Measurements on VMo2S4 (C2/m) find a volume of 16.03 Å³/atom (diffraction).
Task: estimate the r2SCAN result for VMo2S4 (C2/m, No. 12).
Answer: mean atomic volume 17 A^3/atom

Task: estimate the r2SCAN+rVV10 result for K2CrBr4 (Cmce, No. 64).
Answer: theoretical density 3.40 g/cc, energy above the lowest-energy combination of other phases 11 meV per atom and cohesive energy 3.19 eV atom⁻¹

Task: estimate the r2SCAN result for LiBaAlAs2 (I-4m2, No. 119).
Answer: mean atomic volume 23 A^3/atom

Task: estimate the r2SCAN+U result for MnPO4 (I-4, No. 82).
Answer: mean atomic volume 13 A^3/atom

As measured, CuInTe2 (I-42d) has a formation enthalpy of -107.1 kJ/mol.
Q: What does PBE give for CuInTe2 (I-42d, No. 122)?
A: The E_f is -0.3 eV atom⁻¹.

Q: What does PBE give for LaFePd4 (Cmmm, No. 65)?
A: The mean atomic volume is 18 A^3/atom.

Q: What does DD-r2SCANH give for Al3B2P5O20 (P2_1, No. 4)?
A: The computed E_gap is 10.7 eV.

Q: What does r2SCAN+rVV10 give for CaGe3Br8 (R-3m, No. 166)?
A: The E_f is -1.0 eV atom⁻¹.

As measured, KUO3 (Pm-3m) has a formation enthalpy of -1522.9 kJ/mol (powder, 298.15 K, solution calorimetry).
Task: estimate the PBE result for KUO3 (Pm-3m).
Answer: E_f -2.9 eV atom⁻¹

Task: estimate the r2SCAN+U result for Ti2V7O11 (P1).
Answer: mean atomic volume 10 A^3/atom

When YC2 (I4/mmm) is measured, the density is 4.53 g/cm³ (tetragonal) and the cohesive energy is 6.81 eV per atom (tetragonal, atomization energy from thermochemical data at 298 K).
Q: What does r2SCAN give for tetragonal YC2?
A: The theoretical density is 4.49 g/cc, the cohesive energy is 6.81 eV atom⁻¹ and the total DOS at the Fermi energy is 0.25 per eV per atom.

Task: estimate the r2SCAN+rVV10 result for CsSnI3 (Pnma, No. 62).
Answer: modulus of elasticity in shear 7 GPa and tensile modulus 19 GPa

Q: What does r2SCAN+U give for Mn7CrO12 (C2/c, No. 15)?
A: The E_f is -2.1 eV atom⁻¹.

Q: What does r2SCAN give for CaNi3ZnIn (P-62m)?
A: The E_f is -0.2 eV atom⁻¹.

Measurements on LaBi2O4Cl (P21/c) find a band gap of 2.79 eV (powder, optical absorption edge).
Task: estimate the r2SCANh result for LaBi2O4Cl (P4/mmm, No. 123).
Answer: computed direct gap E_g^dir 2.78 eV, theoretical density 7.67 g/cc and energy above the lowest-energy combination of other phases -37 meV per atom

In experiments on BaF2 (Pnma), the density is 5.409 g/cm³ (orthorhombic). In experiments on BaF2 (Fm-3m), the smallest direct gap is 11.0 eV (far-UV reflectance).
Task: estimate the HSE06 result for orthorhombic BaF2 (Pnma, No. 62).
Answer: computed direct gap E_g^dir 9.11 eV, theoretical density 5.34 g/cc and energy above the lowest-energy combination of other phases 40 meV per atom